With vdW-DF-cx, we obtain for Mo3Rh4Co (Cmm2) a calculated band gap Eg of 0.00 eV.
With r2SCAN+rVV10, we obtain for Ti4CoZn3 (P4/mmm) a calculated band gap Eg of 0.00 eV.
With HSE06 hybrid DFT, we obtain for Zr2TiSe6 (P-31m) a calculated band gap Eg of 0.71 eV.
With LDA+U, we obtain for Ba2CoZnO2S2 (P3m1) a calculated band gap Eg of 1.59 eV.
Calculations on Pt3SeS3Te2 (P3m1) with vdW-DF3-opt2 yield a calculated band gap Eg of 0.00 eV.
Calculations on V2B (I4/mcm) (pressure: 10 GPa) with DFT (PBEsol) yield a calculated band gap Eg of 0.00 eV.
Calculations on C14H4S12 (P2_1) with HSE06+D3 yield a calculated band gap Eg of 2.19 eV.
With HSE06 hybrid DFT, we obtain for ZnWSe4 (Cc) a calculated band gap Eg of 0.56 eV.
Calculations on SnH7N3O3 (P2_1/c) with rVV10 yield a calculated band gap Eg of 3.23 eV.
Calculations on Sc2CuAl3 (P3m1) (constrained to the Sc2CuGa3 lattice) with N12 yield a calculated band gap Eg of 0.00 eV.
Calculations on CoRhNiAg (Cmm2) with r2SCAN meta-GGA yield a calculated band gap Eg of 0.00 eV.
Calculations on Pt2Al3 (P-3m1) (+1% uniaxial strain parallel to [11-20]) with HSE06 hybrid DFT yield a calculated band gap Eg of 0.00 eV.
With HSE03, we obtain for NiPt3Si8 (Pm-3m) a calculated band gap Eg of 0.00 eV.
With HISS, we obtain for C26H17F2NO4 (P-1) (at 6 GPa) a calculated band gap Eg of 3.73 eV.
In the lab, Bi7O5F11 (C2) shows a band gap of 4.05 eV (UV-vis diffuse reflectance). Calculations on Bi7O5F11 (C2) with r2SCAN-L yield a calculated band gap Eg of 4.17 eV.
As measured, unstrained Bi2O3 (P21/c) has a band gap of 2.8 eV (approximate). With GW (G0W0@HSE06), we obtain for alpha-Bi2O3 (P21/c) (-1% uniaxial strain along [100]) a calculated band gap Eg of 3.53 eV.
With TM, we obtain for Li2NbVS4 (P-6m2) (remark: doubtful: the cell isn't fully relaxed) a calculated band gap Eg of 0.35 eV.
Calculations on Li4Bi2Al2Se3S5 (P1) (constrained to the Li4Tl2Al2Se3S5 lattice) with ωB97X yield a calculated band gap Eg of 5.87 eV.
Measurements on unstrained CaCuO2 (P4/mmm) find a band gap of 1.5 eV. With HISS, we obtain for CaCuO2 (Cmmm) (+3% biaxial strain in the (010) plane, other dimensions held) (remark: doubtful) a calculated band gap Eg of 0.20 eV.
With DFT (PBEsol), we obtain for BaLiBiTe3 (P2_1/m) a calculated band gap Eg of 1.14 eV.
Calculations on C2H10BN (P2_1/c) with AK13 yield a calculated band gap Eg of 9.65 eV.
With DFT (PBEsol), we obtain for Ti2MoRuN4 (P-6m2) a calculated band gap Eg of 0.00 eV.
Calculations on CrAg2 (I4/mmm) with HSE06 hybrid DFT yield a calculated band gap Eg of 0.00 eV.
Calculations on Mg2CdZnS4 (P3m1) with HSE06 hybrid DFT yield a calculated band gap Eg of 3.04 eV.
With HISS, we obtain for CaFeCoC2 (I-4m2) a calculated band gap Eg of 0.00 eV.
Experiment gives ZnSe (phase not stated) a band gap of 2.7 eV (300 K, direct; zincblende and wurtzite not distinguished). Calculations on ZnSe (I4/mmm) with HSE06 hybrid DFT (remark: doubtful) yield a calculated band gap Eg of 0.47 eV.
Calculations on Cr2Al (I4/mcm) with PBEsol+DMFT yield a calculated band gap Eg of 0.00 eV.
With HSE06 hybrid DFT, we obtain for Ga5Al3N8 (Amm2) a calculated band gap Eg of 3.80 eV.
Calculations on Sc3GeN (Pm-3m) (pressure: 12 GPa) with HSE06 hybrid DFT yield a calculated band gap Eg of 0.00 eV.
With r2SCANh, we obtain for Hg4Zn2S3Te3 (P3m1) (pressure: 3 GPa) (remark: doubtful: the run may have ended in a false, metastable or unconverged electronic or spin state) a calculated band gap Eg of 0.28 eV.
With HSE06 hybrid DFT, we obtain for Co2Cu7 (P-31m) a calculated band gap Eg of 0.00 eV.
Calculations on Li8SnPbO8 (Amm2) with RS-DDH yield a calculated band gap Eg of 4.53 eV.